DFT results

Formula & Space group & Case & Theory & Remark & Result & measured \\
\hline
TiS$_2$ & P-3m1, trigonal & +2.4% (0001) biaxial strain & PBE+D2 & - & strain energy per atom 11.29 meV per atom; mean in-plane stress σ$_∥$ (positive = tensile) 3.853 GPa & - \\
LaAlO3 & P3m1 & - & GGA-PBE & without LO-TO splitting & maximum zone-center phonon frequency (no LO-TO splitting) 729 cm-1 & - \\
ordered Si$_{0.5}$Ge$_{0.5}$ & R-3m, rhombohedral & -0.75% (0001) biaxial strain & GGA-PBEsol & - & V/N 21 Å³/atom & - \\
ordered Sn$_{0.125}$Si$_{0.375}$Ge$_{0.5}$ & Amm2, orthorhombic & external pressure of 2 GPa & GGA-PBE & - & calculated bandgap 0.0 eV & - \\
S & C2/m, monoclinic & - & GGA-PBE & - & DOS near E$_F$ (about ±0.2 eV) 0.191 states/eV per atom; avg. Fermi velocity v$_F$ 6.032 10⁵ m/s & - \\
SnGeSSe & R3m, rhombohedral & - & GGA-PBE & - & hole effective mass (harmonic mean over directions) 0.259 mₑ & - \\
Bi$_8$Te$_9$ & R-3m, rhombohedral & +1.5% (0001) biaxial strain & PBE+D4 & - & V/N 35 Å³/atom & unstrained Bi8Te9 (R-3m): volume 34.02 Å³/atom (diffraction) \\
ordered W$_{0.5}$Mo$_{0.5}$Te$_2$ & P-6m2, hexagonal & -2.25% (0001) biaxial strain & optB88-vdW & - & hole effective mass (harmonic mean over directions) 0.624 mₑ & - \\
Ni$_3$PdSiGe$_3$ & Pm, monoclinic & shear strain of +3.38% between the [001] and [010] directions & GGA-PBEsol & - & calculated bandgap 0.0 eV & - \\
KMgP & P4/nmm & -3% biaxial strain in the (110) plane & GW (G0W0@PBE) & - & calculated bandgap 3.0 eV & - \\
AlVHf$_3$Si$_3$ & Pm, monoclinic & uniaxially strained by +3.6% along [010], zero transverse strain & PET-OMat-S (machine-learned potential) & - & strain energy per atom 15.31 meV per atom; σ$_{uniaxial}$ (tensile > 0) 7.866 GPa & - \\
Sr$_2$OCl$_2$ & Cmmm, orthorhombic & lattice fixed to that of Sr$_2$OBr$_2$ & r2SCAN meta-GGA & - & CBM effective mass 0.45 mₑ & - \\
GaSe & - & two-dimensional crystal & CHGNet 0.3.0 (machine-learned potential) & - & lowest optical phonon frequency at Γ (imaginary shown as negative) -90.42 cm-1 & - \\
L10 FeNi & P4/mmm, tetragonal & - & r2SCAN meta-GGA & - & DOS near E$_F$ (about ±0.2 eV) 0.572 states/eV per atom; avg. Fermi velocity v$_F$ 5.207 10⁵ m/s; spin polarization ratio near the Fermi energy -50.79 %; largest atomic spin magnetic moment 2.842 μ_B & FeNi (alloy, Fm-3m): ordered moment 2.6 μB (for Fe, neutron diffuse scattering) \\
pyrite-type MgTe$_2$ & - & +0.75% (111) biaxial strain & GGA-PBE & - & a-axis length 7.130 Å; density 5.123 g/cm^3; nearest-neighbor distance averaged over all atoms 2.856 Å; minimum first-shell distance around Te 2.790 Å; maximum first-shell Te–neighbour separation r$_{max}$ 2.993 Å; strain along the (111) plane normal -0.502 % & unstrained MgTe2 (Pa-3): a = 7.025 Å (diffraction) \\
SbNiO$_3$ & P4mm, tetragonal & lattice fixed to that of SbMnO$_3$ & rev-vdW-DF2 & - & DOS near E$_F$ (about ±0.4 eV) 0.494 states/eV per atom; largest atomic spin magnetic moment 0.659 μ_B & - \\